vdW-DF-cx run on rocksalt rubidium chloride finished: unit-cell parameter a = 6.589 Å; vs lab value: a = 6.54 Å (rock salt, 298 K)
vdW-DF-cx run on Sr2ZnSn2OS6 [No. 113] finished: unit-cell parameter a = 9.635 Å, cell length c = 6.294 Å; vs lab value: a = 9.664, c = 6.33 Å (tetragonal)
revPBE+D3 run on NaBa2Cu3S5 [No. 12] finished: unit-cell parameter a = 16.236 Å, lattice parameter b = 5.401 Å, cell length c = 10.287 Å, interaxial angle β = 98.37 °
HSE06 run on gadolinium aluminate perovskite finished: unit-cell parameter a = 5.313 Å, lattice parameter b = 7.436 Å, cell length c = 5.237 Å; vs lab value: a = 5.305, b = 7.449, c = 5.254 Å (295 K, diffraction, on the paper's own axes)
HSE06+D3 run on 413 MAX phase AlTi4N3 finished: unit-cell parameter a = 2.927 Å, cell length c = 22.951 Å; vs lab value: a = 2.988, c = 23.372 Å (Rietveld refinement of neutron and X-ray powder diffraction)
revPBE+D3 run on spinel CuV2S4 finished: unit-cell parameter a = 9.637 Å; vs lab value: a = 9.824 Å (spinel)
B3LYP run on antifluorite Na2S [Fm-3m] finished: unit-cell parameter a = 6.558 Å; vs lab value: a = 6.523 Å (C1)
vdW-DF-cx run on ferberite (iron tungstate) [No. 13] finished: unit-cell parameter a = 4.652 Å, lattice parameter b = 5.665 Å, cell length c = 4.931 Å, interaxial angle β = 89.30 °; vs lab value: a = 4.742, b = 5.716, c = 4.971 Å (single crystal, 300 K, single-crystal XRD, on the paper's own axes)